DFT results

[SCAN] ordered SnS0.5Te0.5 (11-20) surface (R-3m, #166), 4.3 Å slab: ionization energy = 4.95 eV
[DFT-PBEsol] tungsten disulfide (P6_3/mmc, #194), sheet, thickness 1 layer: ionization energy = 5.70 eV [experimental value: WS2 (R3m): ionisation energy = 5.74 eV (film, 1 layer)]
[DFT-PBE] InGa2P3 (Imm2), (010) surface, 5.9 Å film: ionization energy = 5.36 eV
[DFT (LDA)] α-GeSe (Pnma), sheet, 2 layers: ionization energy = 4.93 eV [experimental value: GeSe (orthorhombic layered, Pnma): ionisation energy = 5.48 eV (XPS)]
[PBE+D3] sodium bismuth sulfide (11-20) surface (R-3m, #166), 6.0 Å slab: ionization energy = 4.34 eV
[r2SCAN+D3(BJ)] W2SSe2Te (Cm), sheet, 1 layer (remark: doubtful): ionization energy = 4.91 eV
[DFT-PBEsol] gallium nitride (10-10) surface, 8.3 Å slab: ionization energy = 5.73 eV [experimental value: GaN (P63mc): ionisation energy = 7.5 eV (p-type; sum of electron affinity and band gap)]
[r2SCAN+D3(BJ)-ATM] Zr2S2SeTe (Pm), sheet, 1 layer: ionization energy = 5.31 eV
[DFT (LDA)] Bi4Sb2Te9 (C2/m, #12), sheet, thickness 1 layer: ionization energy = 5.35 eV
[HSE06@PBE] ordered SnS1.5Se0.5 (110) surface (Imm2, #44), 5.2 Å slab: ionization energy = 6.33 eV
[PBE+D3(BJ)] YGaSe3 (P3m1), sheet, 1 layer (remark: doubtful): ionization energy = 6.53 eV
[DFT-PBE] ordered Ga0.8Al0.2As (010) surface (Cm, #8), 6.1 Å slab: ionization energy = 5.10 eV